Calculated properties

## Hf2WC3 (space group P-3m1)
DFT (r2SCAN) results
ρλ along the c-axis: 23.07 10⁻¹⁶ Ω m²

## NiAs-type magnesium selenide, +2% biaxial strain in the (0001) plane
hybrid DFT (HSE06) results
theoretical band gap Eg: 3.07 eV
measured: unstrained MgSe (zincblende, F-43m): band gap = 4.0 eV

## ordered MoAs0.5P0.5 (space group Imm2), on the lattice of Ta2AsP
DFT (r2SCAN) results
mean distance to the closest neighbouring atom: 2.540 angstrom
avg. NN distance at the Mo site (6 neighbors): 2.574 angstrom

## sodium gallate (space group R-3m), +2% biaxial strain in the (0001) plane
PET-OMat-S (machine-learned potential) results
lowest zone-center optical phonon frequency (negative if imaginary): 153.8 1/cm

## NaBiS2 (space group Pm)
hybrid DFT (HSE06) results
theoretical band gap Eg: 0.67 eV
measured: NaBiS2 (alloy, Fm-3m): band gap = 1.4 eV (nanostructure, optical absorption)

## V4Cu2CN (space group P-3m1)
DFT (PBEsol) results
lowest zone-center optical phonon frequency (negative if imaginary): 68.18 1/cm
e-ph resistivity at room temperature (I ∥ ab): 47.81 micro-ohm cm
c-axis electron-phonon resistivity at room temperature: 32.17 micro-ohm cm
electron-phonon interaction constant lambda: 0.569
electron mean free path λ (300 K): 2.797 nm

## η-manganese(II) nitride
PBEsol+SOC results
net spin moment: 0.00 μB/atom

## ordered Ge0.5Sn0.5S1.5Se0.5 (space group Pm)
r2SCAN+D3(BJ) results
lowest zone-center optical phonon frequency (negative if imaginary): 86.49 1/cm

## ordered Sn0.5Ge0.25Si0.25 (space group P3m1), +0.75% biaxial strain in the (11-20) plane
HSE12s results
density of states within about 0.2 eV of the Fermi energy: 0.148 states/eV per atom

## Cu2CdSiSSe3 (space group Cm), +1.6% uniaxial strain along [100]
hybrid DFT (HSE06) results
theoretical minimum direct energy gap: 1.634 eV
strain energy: 1.285 meV atom⁻¹
uniaxial stress (tension positive): 1.179 GPa

## Sc3As2S (space group Immm), -3% biaxial strain in the (100) plane
N12-SX results
remark: doubtful: the average over energy may be far from the value at the Fermi level itself, and can even change the other way
density of states within about 0.2 eV of the Fermi energy: 0.208 states/eV per atom

## Al7N2P4As (space group R3m)
MACE-MPA-0 (machine-learned potential) results
enthalpy of formation: -0.59 eV per atom

## Al6P2As3Sb (space group Pmm2)
PET-OMAD-S+D3(BJ) (machine-learned potential) results
ΘD (elastic): 374.7 K

## ordered ZnS0.5Se0.25Te0.25 (space group I-42m)
DFT (PBEsol) results
theoretical band gap Eg: 1.25 eV

## ordered Sc0.25Ga0.5Al0.25N (space group Pmm2)
r2SCAN+D3(BJ) results
remark: without LO-TO splitting
highest Γ-point phonon frequency: 740 1/cm

## SbB3P2As2 (space group P3m1)
DFT (r2SCAN) results
enthalpy of formation: -0.13 eV per atom

## TiSe2Cl2 (space group P-1), on the lattice of ZrSe2Cl2
HSE06+D3 results
remark: without LO-TO splitting
highest Γ-point phonon frequency: 358 1/cm

## antifluorite lithium telluride, -1.5% biaxial strain in the (001) plane, other dimensions held
hybrid DFT (HSE06) results
remark: without LO-TO splitting
highest Γ-point phonon frequency: 317 1/cm

## CBrN (space group Pmmn), at 4 GPa
DD-RSH-CAM results
theoretical minimum direct energy gap: 7.926 eV

## Cs2AuCuSe2 (space group C2/m)
DFT (PBEsol) results
compression modulus: 16 GPa

## KCoS2 (space group R3m)
DFT (PBEsol) results
lowest zone-center optical phonon frequency (negative if imaginary): 115.7 1/cm

## Nb6Cd3Ag (space group Amm2)
hybrid DFT (HSE06) results
enthalpy of formation: 0.08 eV per atom

## W2MoPt (space group Pmmm)
MACE-MPA-0 (machine-learned potential) results
volume per atom: 15.8 Å³ per atom

## AlBP2 (space group R3m), +3.6% shear strain between [1-100] and [0001]
DFT (PBEsol) results
theoretical minimum direct energy gap: 1.442 eV

## CdRhF6 (space group R-3)
DFT (PBEsol) results
lowest zone-center optical phonon frequency (negative if imaginary): 109.5 1/cm

## RbHgInF6 (space group P312)
DFT (r2SCAN) results
enthalpy of formation: -2.46 eV per atom

## ZrVW4 (space group F-43m)
DFT (LDA) results
density of states within about 0.2 eV of the Fermi energy: 0.681 states/eV per atom

## ZrWTi2Si4 (space group Pm)
DFT (PBEsol) results
volume per atom: 15.0 Å³ per atom

## RhPt2Zn (space group Cmmm), -4.5% biaxial strain in the (001) plane
rev-vdW-DF2 results
remark: doubtful
density of states within about 0.2 eV of the Fermi energy: 0.801 states/eV per atom

## Li2TlGaS4 (space group I-4)
DFT (LDA) results
hole effective mass (harmonic mean over directions): 0.722 m_e

## La2Ga2O2Se3S (space group Pmc21)
DFT (PBEsol) results
volume per atom: 19.3 Å³ per atom

## Na3Li2InO4 (space group C2)
hybrid DFT (HSE06) results
highest Γ-point phonon frequency of the simulation cell: 566.1 1/cm